Calculated properties

| compound | symmetry | theory | result | lab value |
|---|---|---|---|---|
| Bi₂Te₇Cl₈ | P1̄, no. 2 | r²SCAN+rVV10 | electron effective mass along [100] 0.39 m_e; electron effective mass at 5° from the c axis 31 m_e | - |
| Nb₂WPd | Cmmm, no. 65 | r²SCAN | second-order elastic constant C11 314 GPa; second-order elastic constant C12 183 GPa; second-order elastic constant C13 177 GPa; second-order elastic constant C22 335 GPa; second-order elastic constant C23 132 GPa; second-order elastic constant C33 351 GPa | - |
| K2NaUCl6 | P21/c | r²SCAN+U | mean atoms-in-molecules (AIM) charge on K 0.88 e; mean atoms-in-molecules (AIM) charge on Na 0.89 e; mean atoms-in-molecules (AIM) charge on U 2.12 e; mean atoms-in-molecules (AIM) charge on Cl -0.79 e | - |
| BaYZn₃GaO₇ | P6₃mc, no. 186 | r²SCAN shifted to the HSE06 gap | long-wavelength refractive index 1.87; high-frequency dielectric constant 3.49; index of refraction at 589 nm 1.90; Δn(λ → ∞) 0.004; optical birefringence at 589 nm 0.004; Abbe coefficient 34 | - |
| K4IBr2Cl | Imma | r²SCAN+rVV10 | CBM effective mass 0.40 m_e | - |
| Ta₃Si | I4̄, no. 82 | r²SCAN | ε″ (interband, 3 eV) 17; ε″ (interband, 5 eV) 11 | - |
| ScZrCS | P-3m1 | r²SCAN | scandium 3d density of states at the Fermi energy per eV per scandium atom 0.51; zirconium 4d density of states at the Fermi energy per eV per zirconium atom 0.32; carbon 2p density of states at the Fermi energy per eV per carbon atom 0.030; sulfur 3p density of states at the Fermi energy per eV per sulfur atom 0.030 | - |
| Ba₄MgIn₃ | P4/mmm, no. 123 | r²SCAN | bulk modulus B0 21 GPa | - |
| Na₂Ce(CO₃)(PO₄) | P2₁/m, no. 11 | r²SCAN+U | m*_DOS (electrons) 15 m_e; NC (300 K) 1.5e+21 cm^-3; energy of the next same-spin conduction band above the lowest conduction band 0.00 eV; energy of the opposite-spin conduction band minimum above the CBM 0.72 eV; hole DOS mass mdh 14 m_e; hole effective density of states (Nv) at 300 K 1.3e+21 cm^-3 | - |
| RbNaPuF₆ | P3̄1c, no. 163 | r²SCAN | Pu atomic magnetic moment μ(Pu) 3.50 μ_B | - |
| SmErIn2Se4 | P2/m | r²SCAN+rVV10 | atomic volume 28.2 A^3/atom | - |
| Cr₂AlB₆ | P6/mmm, no. 191 | r²SCAN | chromium electric field gradient (Vzz) 1.40 ×10²¹ V/m²; quadrupole asymmetry parameter for chromium 0.00; magnitude of e²qQ/h at the Cr site 5.07 MHz; max. NQR freq. (Cr) 2.53 MHz; aluminum electric field gradient (Vzz) 0.28 ×10²¹ V/m²; quadrupole asymmetry parameter for aluminum 0.00 | - |
| Sc₄NCl₅ | C2/m, no. 12 | r²SCAN | nearest-neighbour Sc–N distance 2.14 Å; nearest-neighbour Sc–Cl distance 2.53 Å | - |
| Sr2MgReO6 | C2/m | r²SCAN | nearest-neighbour Re–O distance 1.91 Å; nearest-neighbour Mg–O distance 2.05 Å; nearest-neighbour Sr–O distance 2.58 Å | - |
| SrAg₂In₂ | C2/m, no. 12 | r²SCAN | ε″ (interband, 3 eV) 8.0; ε″ (interband, 5 eV) 4.4 | - |
| BaCuFeF₇ | C2, no. 5 | HSE | calculated minimum direct band gap 4.25 eV | - |
| EuGd₂O₄ | Fd3̄m, no. 227 | r²SCAN | nearest-neighbour Gd–O distance 2.33 Å; nearest-neighbour Eu–O distance 2.39 Å | - |
| Au₆Ga₂Sn | C2/m, no. 12 | r²SCAN | ε″ (interband, 0.5 eV) 108; ε″ (interband, 0.75 eV) 71; ε″ (interband, 1 eV) 44; ε″ (interband, 1.25 eV) 27; ε″ (interband, 1.5 eV) 21; ε″ (interband, 2 eV) 16 | - |
| ErSi₂ | Cmcm, no. 63 | r²SCAN | mean atoms-in-molecules (AIM) charge on Er 1.52 e; mean atoms-in-molecules (AIM) charge on Si -0.76 e | - |
| BaIrO₃ | P6₃mc, no. 186 | r²SCAN | atomic volume 14.7 A^3/atom | BaIrO3 (Pm-3m): volume 13.79 Å³/atom (diffraction) |
| Ag2CuVTe4 | P-42m | HSE | calculated Eg 1.09 eV | - |
| Mg2Ni3Ga | R-3m | r²SCAN | energy width ΔE of the hyperbolic window 0.00 eV; ⟨ε2^inter⟩ (800–2500 nm) 58 | - |
| BaRh₂In | R3̄m, no. 166 | r²SCAN | second-order elastic constant C11 166 GPa; second-order elastic constant C12 84.3 GPa; second-order elastic constant C13 19.6 GPa; second-order elastic constant C33 87.2 GPa; second-order elastic constant C44 11.9 GPa; second-order elastic constant C14 -3.7 GPa | - |
| Sc2Co2Si | Immm | r²SCAN | DOS(EF) 0.50 per eV per atom | - |
| HoYNBr₃ | C2/m, no. 12 | r²SCAN+rVV10 | atomic volume 25.2 A^3/atom | - |
| WMoB2 | Pmc21 | r²SCAN | Re εr at 633 nm wavelength -8.3; ε″(633 nm) 24 | - |
| LaMgCdGe2 | I-4m2 | r²SCAN | n(La 5d) per atom summed over filled states 2.3; occupied La 5d band centre relative to EF -2.34 eV; n(La 4f) per atom summed over filled states 0.2; occupied La 4f band centre relative to EF -1.38 eV; n(Cd 4d) per atom summed over filled states 9.9; occupied Cd 4d band centre relative to EF -9.42 eV | - |
| ScCuZn₂ | Cmcm, no. 63 | r²SCAN | volume-normalised absorption cross-section of a small spherical particle in water over 400–700 nm 16 μm²/μm³; volume-normalised absorption cross-section of a small spherical particle in water over 700–1350 nm 5.6 μm²/μm³ | - |
| Cs₂PbF₈ | C2/m, no. 12 | r²SCAN | atomic volume 28.5 A^3/atom | - |
| La4SnAs2 | I-42d | r²SCAN+rVV10 | n(La 5d) per atom summed over filled states 2.1; occupied La 5d band centre relative to EF -2.15 eV; n(La 4f) per atom summed over filled states 0.2; occupied La 4f band centre relative to EF -1.69 eV; n(Sn 5s) per atom summed over filled states 1.3; occupied Sn 5s band centre relative to EF -7.10 eV | - |
| MoRhCu | Imm2, no. 44 | r²SCAN | color coordinate L* 82; CIELAB red-green coordinate a* -1; CIE 1976 b* coordinate 0.00; colour coordinate C* (CIELAB) 1 | - |
| TaMnFeGe | F4̄3m, no. 216 | r²SCAN | n(Ta 5d) per atom summed over filled states 4.0; centroid of the occupied Ta 5d PDOS (E_VBM = 0) -3.37 eV; n(Mn 3d) per atom summed over filled states 6.1; centroid of the occupied Mn 3d PDOS (E_VBM = 0) -1.69 eV; n(Fe 3d) per atom summed over filled states 7.1; centroid of the occupied Fe 3d PDOS (E_VBM = 0) -2.07 eV | - |